First-principles data

When LiMnO2 (Pmmn) is measured, the formation enthalpy is -839.4 kJ/mol (powder, 300 K). Within PBEsol, LiMnO2 (P2/c) is found to have a formation energy per atom of -1.90 eV per atom.
When Fe (Im-3m) is measured, the volume is 11.64 Å³/atom (10 K, diffraction). hcp iron was studied in LDA, where its V/N equals 9.6 Å³/atom.
VNbC (P2_1/m, no. 11) was studied in GAM, where its V/N equals 12.4 Å³/atom.
InTlFr2Cl6 (Fm-3m, no. 225) was studied in r2SCAN, where its mean high-frequency relative permittivity equals 3.154, its n_∞ (orientational average) equals 1.776 and its extraordinary minus ordinary refractive index equals 0.000.
Within PBEsol, ordered Cd0.75Zn0.25S (P3m1, no. 156) (remark: without LO-TO splitting) is found to have a maximum zone-center phonon frequency (no LO-TO splitting) of 323 1/cm.
PdPt5Si3 (Amm2, no. 38) was studied in PBEsol, where its V/N equals 14.3 Å³/atom.
Within MACE-MPA-0 (machine-learned potential), AuFeF6 (R-3, no. 148) (under biaxial strain of +0.8% in the (10-10) plane) (remark: without LO-TO splitting) is found to have a maximum zone-center phonon frequency (no LO-TO splitting) of 611 1/cm.
Within AM05, Sc2AgCu (Cmcm) is found to have a V/N of 18.1 Å³/atom.
Cs3Rb2LiSb2 (R-3m) was studied in PBEsol, where its V/N equals 42.3 Å³/atom.
Within r2SCAN50, WSnCu6Se4S4 (Imm2, no. 44) is found to have a theoretical minimum vertical band gap of 4.281 eV.
NbTiCN (R-3m, no. 166) was studied in PET-OMAD-S (machine-learned potential), where its bulk elastic modulus equals 270 GPa.
Within r2SCAN, ScSrBaSbO6 (F-43m, no. 216) is found to have a highest Γ-point phonon frequency of the simulation cell of 784.1 1/cm.
GaInSe2I2 (Cm, no. 8) (under biaxial strain of -1.5% in the (010) plane) was studied in r2SCAN+D3(BJ) (remark: without LO-TO splitting), where its maximum zone-center phonon frequency (no LO-TO splitting) equals 261 1/cm.
Within LAK, ZrHfAsP (R3m, no. 160) is found to have a formation energy per atom of -1.27 eV per atom.
Ga2YLa (P4/mmm, no. 123) was studied in rMS-RPBEl, where its theoretical bandgap equals 0.00 eV.
AlGa4As3Sb2 (R3m, no. 160) (+2.4% (10-10) biaxial strain, out-of-plane dimension fixed) was studied in r2SCAN, where its lowest optical-branch frequency at the BZ center (negative for an imaginary mode) equals 39.80 1/cm.
Within r2SCAN, Zn2AgBO4 (I-42m, no. 121) is found to have a lattice constant a of 4.761 Å, a cell parameter along the c axis of 7.362 Å, a density of 6.237 g/cm³ and an average nearest-neighbor distance of 1.722 Å.
spinel zinc gallate ([111] axis strained by -1.5%, remaining dimensions unchanged) was studied in HSE06, where its theoretical bandgap equals 4.50 eV.
Within HSE06, GaCuNi (Amm2, no. 38) is found to have a formation energy per atom of -0.15 eV per atom.
Within rVV10, SnHfS4 (C2/m, no. 12) is found to have a G_Hill of 20.04 GPa, a modulus of elasticity (Hill average) of 50.84 GPa and a Poisson's ratio ν_H in the Hill approximation of 0.268.
Mo3V2Nb4 (P-3m1, no. 164) was studied in MACE-MPA-0 (machine-learned potential), where its bulk elastic modulus equals 216 GPa.
Cu4Cd2S3Se3 (P3m1, no. 156) was studied in PET-MAD-S 1.6 (machine-learned potential), where its lowest optical-branch frequency at the BZ center (negative for an imaginary mode) equals 23.05 1/cm.
In8P3As4Sb (Pm, no. 6) was studied in PET-OMAD-S (machine-learned potential), where its formation energy per atom equals -0.17 eV per atom.
K2AlTlI6 (R3) was studied in PBEsol, where its C33 equals 11.59 GPa, its C44 equals 7.00 GPa, its Poisson's ratio ν_H in the Hill approximation equals 0.354, its longitudinal wave velocity of the polycrystalline aggregate equals 2.109 km s⁻¹, its v_t (polycrystal) equals 1.004 km s⁻¹ and its elastic Debye temperature θ_D equals 97.49 K.